Calculated properties

* orthorhombic MgPt$_3$ in #69: HSE06 cell volume per atom 15 Å3/atom; vs expt.: MgPt3 (P4/mmm): volume = 14.00 Å³/atom (diffraction)
* tetragonal NbRh$_2$Zn in #139: r2SCAN lowest zone-centre optic mode frequency (negative when imaginary) 152.3 cm-1
* orthorhombic nickel disilicide in #64: PBEsol electronic DOS in a window of about ±0.4 eV centered on the Fermi energy 0.308 states/eV per atom
* tetragonal LaInAl$_2$N$_4$ in #82: LDA formation energy from the elements -1.1 eV atom⁻¹